Ti3CN2 in P4/nmm by MACE-MPA-0 (machine-learned potential) => volume 9.8 Å³ per atom
ordered RuSi0.125Ge0.875 in R3 by r2SCAN meta-GGA => volume 14.1 Å³ per atom
GaAl3P2As2 in Amm2 by vdW-DF3-opt2 => volume 21.9 Å³ per atom
NiCo2Pd in P3m1 by HSE06 hybrid DFT => volume 12.8 Å³ per atom
Ti4Al in Imma by EAM (force field) => volume 17.3 Å³ per atom
PtPdTeSe3 in Pc by DFT (PBEsol) => volume 22.0 Å³ per atom
Rb2ZrBr6 in Fm-3m by SevenNet-0 (machine-learned potential) => volume 36.8 Å³ per atom
HfTa5Ag2 in P-4m2 by r2SCAN meta-GGA => volume 18.1 Å³ per atom
Ti2ZnAl3 in P2/m by HSE12s => volume 15.6 Å³ per atom
Ga3AlN4 in Cm by r2SCAN meta-GGA => volume 11.2 Å³ per atom
TiSn2Pt2Se10 in C2/m by r2SCAN+D3(BJ) => volume 23.8 Å³ per atom
Ga4PBi3 in P-43m by r2SCAN meta-GGA => volume 28.6 Å³ per atom
Nb2SnTe6 in C2/m by rVV10 => volume 30.0 Å³ per atom
MoNiCu in P-6m2 by DFT (PBEsol) => volume 12.2 Å³ per atom
CrIr in P4/mmm by vdW-DF3-opt1 => volume 12.9 Å³ per atom
La6Sn3N2 in I4/mmm by DFT (PBEsol) => volume 28.7 Å³ per atom
ScGa in Cmcm by r2SCAN meta-GGA => volume 19.9 Å³ per atom [observed: volume = 19.98 Å³/atom (diffraction)]
Zr6PdTe2 in P-62m by DFT (PBEsol) => volume 21.2 Å³ per atom
CoPt3Al4 in R3 by PET-OMat-S (machine-learned potential) => volume 14.2 Å³ per atom
Hf3Nb3Sn2 in R-3 by MACE-MPA-0 (machine-learned potential) => volume 20.1 Å³ per atom
CrP4 in C2/c by r2SCAN meta-GGA => volume 14.9 Å³ per atom
Y2Cu3Ga2 in C2/m by PET-MAD-S 1.6 (machine-learned potential) => volume 17.8 Å³ per atom
HfZr3Se4H8 in R3m by AM05 => volume 11.8 Å³ per atom
Mn5PtC2 in Immm by r2SCAN meta-GGA => volume 11.5 Å³ per atom